DFT results

Within PET-MAD-S 1.6+D3(BJ) (machine-learned potential), AgC2Rb (P4/mmm) is found to have a formation enthalpy of 0.33 eV atom⁻¹.

Hf3Nb (Cmcm) was studied in PBEsol (remark: doubtful), where its mean density of states in a window of roughly ±0.2 eV centred on EF equals 0.990 states/eV per atom.

Pt2Se8SnZr (P1) was studied in PBE0, where its calculated Eg equals 1.74 eV.

Al4Nb2Y (I4/mmm) was studied in HSE06, where its C33 equals 246.7 GPa, its C44 equals 85.07 GPa, its Poisson's ratio (Voigt–Reuss–Hill average) equals 0.211, its longitudinal wave velocity of the polycrystalline aggregate equals 6.970 km s⁻¹, its transverse wave speed cT in a polycrystalline solid equals 4.217 km s⁻¹ and its θD^el equals 525.2 K.

Within vdW-DF-cx, ordered In0.6Ga0.4P (R-3m) is found to have a calculated Eg of 0.00 eV.

Cr6Ge6Zr (P6/mmm) (-2.25% axial strain in the [0001] direction) was studied in PBEsol, where its mean density of states in a window of roughly ±0.4 eV centred on EF equals 0.861 states/eV per atom, its elastic strain energy equals 8.608 meV per atom and its uniaxial stress (+ tensile, − compressive) equals -8.951 GPa.

GeSiO4 (I41md) (-3% biaxial strain in the (001) plane) was studied in QSGW, where its calculated Eg equals 7.70 eV.

As measured, AgS2Sb (miargyrite, monoclinic, Cc) has a band gap of 1.72 eV (powder, diffuse reflectance spectroscopy). Within mBJ, AgS2Sb (Pnma) is found to have a calculated minimum vertical band gap of 1.741 eV.

Within PBEsol, Br3Cs2Tl (Immm) is found to have a formation enthalpy of -1.55 eV atom⁻¹.

Within r²SCAN, CuGe2MnSr (I-4m2) is found to have a magnetic moment per atom of 0.80 μB/atom.

CoRu6 (R-3m) was studied in r²SCAN, where its magnetic moment per atom equals 0.32 μB/atom.

Within optB88-vdW, Mg2CuScS4 (I-42m) is found to have a volume per atom of 22.3 A^3/atom.